First-principles data

* tetragonal Al1 Ga4 Pd1 (I4/mcm, No. 140), Ni$_{Pd}$, 1/4 substitution: r2SCAN+rVV10 (remark: doubtful) density of states within about 0.4 eV of the Fermi energy 0.232 states/eV per atom
* tetragonal Co1 Hf1 Si1(100) surface (I4/mmm, No. 139), 9.2 Å slab: DFT-PBEsol work function φ 4.26 eV
* ilmenite-type zinc metastannate, Se$_{Zn}$, 1/8 substitution: hybrid DFT (HSE06) theoretical largest E$_{g}$ near the Fermi energy 1.540 eV, theoretical HOMO-LUMO gap 1.516 eV; vs expt.: undoped ZnSnO3 (R-3): optical gap = 3.7 eV (at an unstated temperature, by optical absorption)
* orthorhombic Al2 Co3 Ti1(010) surface (Cmmm, No. 65), 18.3 Å slab: DFT (r2SCAN) work function φ 4.58 eV